PbSe, slab cut parallel to the (110) plane, ~13 Å thick, outermost Pb replaced by Sn | r2SCAN+rVV10 | E_vac − E_VBM 5.22 eV
wurtzite BeTe [P6_3mc, hexagonal], bismuth-on-tellurium substitution, dopant: Bi, 12.5% | PBEsol | lattice parameter a 3.937 Å | unit-cell parameter c 6.612 Å | average distance from the dopant site to its 4 nearest neighbors 2.485 Å | per-atom volume change ΔV/V0 0.517 %
trigonal Ga2CO [P3m1, trigonal], (11-20) facet, 8.3 Å thin film | PBEsol | mean nearest-neighbour distance 1.924 Å | distance between the top and bottom atomic planes of the slab 6.950 Å | minimum atomic pair distance r_min 1.886 Å
rhombohedral ordered In0.5Ga0.5Se0.75Te0.25 [R3m, rhombohedral], neutral gallium self-interstitial, 32-site supercell | optB88-vdW | calculated HOMO-LUMO energy gap ΔEHL 0.000 eV
MnCo [P-6m2], (11-20) surface, 6.1 Å film | PBEsol (remark: doubtful) | electronic density of states near the Fermi level (within about 0.2 eV) 1.997 states/eV per atom
alpha-GeSe, freestanding sheet, layer count 1 | HSE06@PBE | E_vac − E_VBM 4.95 eV [observed: GeSe (orthorhombic layered, Pnma): ionisation energy 5.48 eV (XPS)]
TaS2, neutral sulfur on the tantalum site in a sheet, 36-site supercell | LDA | electronic density of states near the Fermi level (within about 0.4 eV) 0.416 states/eV per atom
hexagonal WSiC2 [P6_3mc, hexagonal], neutral silicon on the carbon site (next to 1 Si and 3 W), 32 atoms per supercell, pure elements as reference | SevenNet-l3i5 (machine-learned potential) | energy of formation 1.12 eV